Relaxed structures from a DFT study of interstitial B in GeO2 (P42/mnm)

They can include metastable forms, forms that only their symmetry keeps from distorting, and reference structures, such as a clean host or a free molecule. Many lattices were held, and may come from another functional.

A supercell with the defect (1 B, 24 Ge and 48 O atoms, charge +3), relaxed in r2SCAN:
73
Lattice="-8.8416 0 0 0 -8.8416 0 -4.4208 -4.4208 8.6625" pbc="T T T"
O -3.046 -7.462 0.009
O -5.78 -5.793 0.014
O -1.358 -5.774 0.001
O -3.063 -3.067 0.001
O -7.483 -3.048 0.014
O -1.374 -1.379 0.009
O -7.361 -7.728 0.052
O -5.902 -1.115 0.052
B -6.631 -8.842 0.722
O -5.518 -8.112 1.391
O -0.839 -7.99 1.429
O -8.011 -5.257 1.435
O -3.564 -5.273 1.442
O -5.252 -3.585 1.435
O -0.857 -3.569 1.443
O -3.582 -0.851 1.429
O -7.745 -0.729 1.391
Ge -2.216 -6.601 1.455
Ge -6.64 -6.439 1.514
Ge -6.622 -2.403 1.514
Ge -2.204 -2.241 1.455
O -5.76 -10.254 2.879
O -10.141 -10.187 2.851
Ge -4.407 -8.906 2.924
Ge -8.855 -8.777 2.924
O -3.121 -7.496 2.851
O -7.502 -7.429 2.879
O -10.204 -5.793 2.892
O -5.729 -5.755 2.919
Ge -8.892 -4.433 2.91
Ge -4.371 -4.408 2.91
O -7.533 -3.087 2.919
O -3.058 -3.048 2.892
Ge -11.02 -11.045 4.331
O -7.976 -9.667 4.313
O -3.535 -9.722 4.339
O -9.727 -7.961 4.339
O -5.286 -8.017 4.313
Ge -2.242 -6.638 4.331
O -7.992 -5.288 4.328
O -3.547 -5.277 4.336
O -9.715 -3.565 4.336
O -5.27 -3.553 4.328
Ge -6.643 -11.048 4.35
Ge -6.62 -6.635 4.35
O -10.172 -10.167 5.767
O -5.775 -10.178 5.77
Ge -4.413 -8.873 5.775
Ge -8.849 -8.81 5.775
O -7.487 -7.505 5.77
O -3.091 -7.517 5.767
O -10.227 -5.766 5.794
O -5.764 -5.782 5.778
Ge -8.845 -4.432 5.756
Ge -4.417 -4.409 5.756
O -7.498 -3.059 5.778
O -3.035 -3.076 5.794
O -9.64 -12.391 7.227
O -5.297 -12.36 7.187
Ge -10.988 -11.038 7.182
Ge -6.644 -11.002 7.196
O -8.004 -9.69 7.214
O -5.258 -7.993 7.214
Ge -6.619 -6.681 7.196
Ge -11.117 -6.644 7.182
O -12.464 -5.292 7.227
O -7.965 -5.323 7.188
O -12.397 -9.752 7.255
O -9.707 -7.931 7.255
Ge -8.649 -4.412 8.592
Ge -4.613 -4.429 8.592
Ge -8.811 -8.836 8.65
Ge -4.451 -8.847 8.651

A supercell with the defect (1 B, 64 Ge and 128 O atoms, charge +3), relaxed in r2SCAN:
193
Lattice="-8.8416 -8.8416 0 8.8416 -8.8416 0 0 -8.8416 11.55" pbc="T T T"
O 1.353 -11.927 0.002
O 3.072 -10.204 0.004
O -5.897 -9.944 0.047
Ge 0.004 -8.837 0
Ge 4.417 -8.847 -0.001
O -7.365 -7.739 0.047
O -3.064 -7.453 0.009
O 1.349 -7.479 0.004
O -5.783 -5.81 0.016
O -1.358 -5.772 0.001
O 3.068 -5.757 0.002
Ge -4.4 -4.402 0.001
Ge -0.021 -4.44 0.001
O -3.062 -3.069 0.001
O 1.362 -3.032 0.016
O -1.356 -1.389 0.009
B -6.631 -8.842 0.722
O -0.821 -16.835 1.427
Ge -2.23 -15.452 1.443
O -3.562 -14.115 1.442
O 0.822 -14.117 1.434
O -5.242 -12.408 1.434
O -0.859 -12.41 1.442
O 3.556 -12.424 1.447
Ge -2.191 -11.073 1.442
Ge 2.205 -11.048 1.444
O -3.599 -9.69 1.427
O 0.848 -9.704 1.439
O 5.295 -9.7 1.441
O -7.734 -9.576 1.396
O -5.528 -8.108 1.396
O -0.874 -7.983 1.441
O 3.573 -7.98 1.439
Ge 2.216 -6.636 1.444
O -3.564 -5.279 1.445
O 0.865 -5.259 1.447
O -0.857 -3.563 1.445
Ge 2.201 -15.275 1.523
Ge -6.622 -11.251 1.523
Ge 6.618 -11.063 1.457
Ge -2.198 -6.621 1.456
Ge -0.013 -17.62 2.935
O -3.048 -16.335 2.879
O 1.338 -16.274 2.888
O -1.34 -14.622 2.881
O 3.112 -14.608 2.929
Ge -4.399 -13.283 2.91
Ge -0.021 -13.242 2.91
Ge 4.452 -13.23 2.9
O -7.532 -11.917 2.93
O -3.081 -11.903 2.881
O 1.35 -11.921 2.881
O 5.794 -11.894 2.897
O -5.759 -10.251 2.888
O -1.373 -10.19 2.879
O 3.073 -10.198 2.88
O 7.562 -10.191 2.855
Ge -4.407 -8.905 2.934
Ge -0.004 -8.841 2.881
Ge 4.425 -8.843 2.881
O -3.141 -7.492 2.855
O 1.348 -7.486 2.88
O -1.373 -5.789 2.897
O 3.07 -5.762 2.881
Ge -0.031 -4.453 2.9
O 0.884 -18.512 4.321
O 3.537 -16.855 4.321
Ge -2.212 -15.466 4.336
O -3.553 -14.123 4.339
O 0.864 -14.113 4.332
O 5.286 -14.115 4.331
O -5.284 -12.412 4.332
O -0.868 -12.402 4.338
O 3.572 -12.394 4.331
O 7.977 -12.41 4.331
Ge -2.209 -11.059 4.336
Ge 2.209 -11.048 4.323
Ge 6.659 -11.037 4.34
O 0.848 -9.702 4.317
O 5.307 -9.696 4.314
O -0.886 -7.987 4.314
O 3.573 -7.981 4.317
Ge -2.239 -6.646 4.34
Ge 2.212 -6.635 4.323
O 0.849 -5.289 4.331
O -0.859 -16.811 4.353
Ge 2.21 -15.468 4.373
Ge -6.63 -11.057 4.373
O -3.562 -9.713 4.353
O 1.342 -20.754 5.787
O -1.328 -19.033 5.777
O 3.068 -19.038 5.792
Ge 0.013 -17.682 5.799
Ge 4.408 -17.684 5.799
O -3.064 -16.335 5.771
O 1.353 -16.328 5.792
O 5.749 -16.333 5.777
O -5.773 -14.618 5.766
O -1.346 -14.612 5.774
O 3.079 -14.613 5.787
Ge -4.423 -13.265 5.784
Ge 0.003 -13.26 5.784
Ge 4.43 -13.249 5.777
O -3.074 -11.913 5.774
O 1.352 -11.907 5.766
O 5.785 -11.903 5.771
O -1.356 -10.19 5.771
O 3.071 -10.183 5.76
Ge -0.011 -8.839 5.755
Ge 4.432 -8.844 5.755
O 1.35 -7.5 5.76
O -1.363 -5.781 5.772
Ge -0.008 -4.434 5.777
O -0.85 -21.257 7.222
Ge -2.197 -19.902 7.217
Ge 2.208 -19.905 7.238
O -3.561 -18.552 7.207
O 0.869 -18.544 7.233
O -5.276 -16.826 7.201
O -0.854 -16.824 7.228
O 3.553 -16.822 7.233
Ge -6.63 -15.486 7.195
Ge -2.208 -15.476 7.21
Ge 2.213 -15.462 7.238
Ge 6.618 -15.464 7.217
O -7.981 -14.145 7.217
O -3.56 -14.127 7.219
O 0.862 -14.117 7.223
O 5.271 -14.109 7.222
O -5.283 -12.408 7.223
O -0.86 -12.398 7.219
O 3.561 -12.38 7.217
Ge -2.212 -11.049 7.21
Ge 2.21 -11.039 7.194
O -3.566 -9.701 7.228
O 0.855 -9.699 7.201
O -0.86 -7.973 7.207
Ge -4.416 -17.682 8.621
O -5.76 -14.614 8.64
O 1.339 -11.911 8.64
Ge -0.004 -8.842 8.621
Ge 0.015 -22.132 8.654
O -3.063 -20.759 8.662
O 1.356 -20.78 8.679
O -1.342 -19.044 8.662
O 3.071 -19.046 8.676
Ge 0.004 -17.682 8.67
Ge 4.417 -17.685 8.67
O -7.459 -16.357 8.673
O -3.06 -16.337 8.662
O 1.35 -16.321 8.676
O 5.763 -16.322 8.662
O -1.35 -14.604 8.655
O 3.065 -14.586 8.679
O 7.484 -14.608 8.662
Ge -4.414 -13.261 8.657
Ge -0.006 -13.264 8.657
Ge 4.406 -13.234 8.654
O -3.071 -11.92 8.655
O -1.36 -10.188 8.662
O 3.039 -10.168 8.673
O 0.861 -23.035 10.138
O -0.842 -21.267 10.097
O 3.559 -21.266 10.114
Ge -2.178 -19.925 10.093
Ge 2.21 -19.898 10.113
O -3.556 -18.585 10.064
O 0.854 -18.546 10.114
O 5.29 -18.544 10.113
O -5.222 -16.811 10.106
O -0.869 -16.823 10.112
O 3.567 -16.821 10.114
O 7.977 -16.782 10.064
Ge -6.568 -15.459 10.059
Ge -2.19 -15.451 10.083
Ge 2.212 -15.469 10.113
Ge 6.599 -15.442 10.093
O -3.57 -14.133 10.112
O 0.862 -14.1 10.115
O 5.263 -14.1 10.097
O -0.851 -12.392 10.112
O 3.56 -12.331 10.138
Ge -2.231 -11.074 10.083
Ge 2.148 -11.065 10.059
O 0.801 -9.714 10.106
O -1.353 -23.457 11.548
Ge -0.011 -22.091 11.537
O -3.068 -20.751 11.548
O -1.372 -19.028 11.547
Ge -4.222 -17.674 11.471
Ge 8.643 -17.692 11.471
O 5.793 -16.338 11.546
Ge 4.432 -13.275 11.537

A supercell with the defect (1 B, 24 Ge and 48 O atoms, charge +3), relaxed in HSE06:
73
Lattice="-8.834 0 0 0 -8.834 0 -4.417 -4.417 8.6365" pbc="T T T"
O -3.044 -7.455 0.009
O -5.778 -5.79 0.014
O -1.359 -5.771 0.001
O -3.058 -3.063 0.001
O -7.473 -3.044 0.014
O -1.372 -1.379 0.009
O -7.351 -7.724 0.052
O -5.899 -1.111 0.052
B -6.625 -8.834 0.719
O -5.515 -8.109 1.387
O -0.836 -7.986 1.424
O -8.004 -5.254 1.429
O -3.562 -5.267 1.437
O -5.247 -3.581 1.43
O -0.854 -3.568 1.437
O -3.581 -0.848 1.424
O -7.736 -0.726 1.386
Ge -2.215 -6.595 1.451
Ge -6.637 -6.435 1.508
Ge -6.613 -2.399 1.508
Ge -2.201 -2.24 1.451
O -10.134 -10.179 2.842
O -3.117 -7.489 2.842
O -5.756 -10.246 2.87
Ge -4.403 -8.899 2.915
Ge -8.847 -8.769 2.915
O -7.495 -7.422 2.87
O -10.196 -5.789 2.882
O -5.726 -5.752 2.907
Ge -8.883 -4.429 2.901
Ge -4.367 -4.405 2.901
O -7.523 -3.083 2.907
O -3.054 -3.045 2.882
Ge -11.011 -11.036 4.318
Ge -6.636 -11.039 4.336
O -7.971 -9.657 4.298
O -3.533 -9.713 4.325
O -9.717 -7.955 4.325
O -5.28 -8.012 4.298
Ge -6.614 -6.63 4.336
Ge -2.24 -6.633 4.318
O -7.987 -5.282 4.315
O -3.545 -5.272 4.323
O -9.705 -3.562 4.323
O -5.263 -3.552 4.315
O -10.164 -10.159 5.75
O -3.087 -7.509 5.75
Ge -8.837 -4.428 5.738
Ge -4.413 -4.406 5.738
O -5.771 -10.171 5.752
Ge -4.41 -8.866 5.757
Ge -8.841 -8.803 5.757
O -7.48 -7.497 5.752
O -10.22 -5.763 5.777
O -5.761 -5.779 5.76
O -7.489 -3.055 5.76
O -3.031 -3.072 5.777
O -9.63 -12.381 7.205
O -5.291 -12.353 7.168
Ge -10.977 -11.029 7.16
Ge -6.637 -10.993 7.174
O -12.387 -9.742 7.233
O -7.997 -9.68 7.192
O -5.253 -7.988 7.193
O -9.698 -7.926 7.233
Ge -6.613 -6.675 7.174
Ge -11.107 -6.639 7.16
O -12.454 -5.287 7.205
O -7.959 -5.315 7.167
Ge -8.803 -8.827 8.624
Ge -4.448 -8.841 8.624
Ge -8.643 -4.406 8.566
Ge -4.607 -4.429 8.567

A supercell with the defect (1 B, 24 Ge and 48 O atoms, charge +3), relaxed in PBEsol:
73
Lattice="-8.8986 0 0 0 -8.8986 0 -4.4493 -4.4493 8.7285" pbc="T T T"
O -3.064 -7.508 0.008
O -5.817 -5.831 0.013
O -1.369 -5.813 0.001
O -7.531 -3.067 0.013
O -3.08 -3.085 0.001
O -1.384 -1.39 0.008
O -7.402 -7.781 0.055
O -5.945 -1.118 0.054
B -6.673 -8.9 0.727
O -5.557 -8.171 1.4
O -0.843 -8.041 1.441
O -8.064 -5.29 1.445
O -5.284 -3.61 1.445
O -3.606 -0.858 1.441
O -7.791 -0.729 1.399
Ge -2.23 -6.643 1.467
Ge -6.682 -6.481 1.524
O -3.589 -5.306 1.453
O -0.861 -3.594 1.453
Ge -6.665 -2.419 1.524
Ge -2.218 -2.256 1.467
O -10.205 -10.256 2.872
O -5.799 -10.322 2.9
Ge -4.438 -8.964 2.944
Ge -8.91 -8.833 2.945
O -7.548 -7.475 2.901
O -3.141 -7.542 2.872
O -10.271 -5.834 2.914
O -5.764 -5.796 2.941
Ge -8.949 -4.463 2.932
Ge -4.398 -4.437 2.932
O -7.582 -3.105 2.941
O -3.076 -3.065 2.914
O -8.029 -9.727 4.346
O -5.319 -8.071 4.346
Ge -11.09 -11.115 4.364
Ge -6.686 -11.119 4.383
O -3.558 -9.783 4.37
O -9.789 -8.014 4.37
Ge -6.661 -6.678 4.383
Ge -2.258 -6.683 4.364
O -8.045 -5.321 4.361
O -3.57 -5.309 4.369
O -9.776 -3.59 4.369
O -5.302 -3.577 4.36
O -10.24 -10.233 5.812
O -5.815 -10.245 5.813
Ge -8.907 -8.865 5.818
Ge -4.44 -8.932 5.818
O -7.533 -7.552 5.813
O -3.108 -7.564 5.812
O -10.295 -5.805 5.837
O -5.802 -5.821 5.822
Ge -8.902 -4.461 5.8
Ge -4.445 -4.437 5.8
O -7.545 -3.078 5.822
O -3.052 -3.094 5.836
O -5.328 -12.438 7.241
Ge -11.058 -11.112 7.238
Ge -11.189 -6.685 7.238
O -8.019 -5.359 7.242
O -9.699 -12.473 7.282
Ge -6.687 -11.073 7.25
O -12.479 -9.816 7.31
O -8.058 -9.751 7.268
O -9.766 -7.981 7.31
O -5.289 -8.046 7.268
Ge -6.661 -6.725 7.25
O -12.547 -5.324 7.282
Ge -8.868 -8.893 8.715
Ge -4.48 -8.905 8.715
Ge -4.643 -4.458 8.658
Ge -8.704 -4.441 8.658
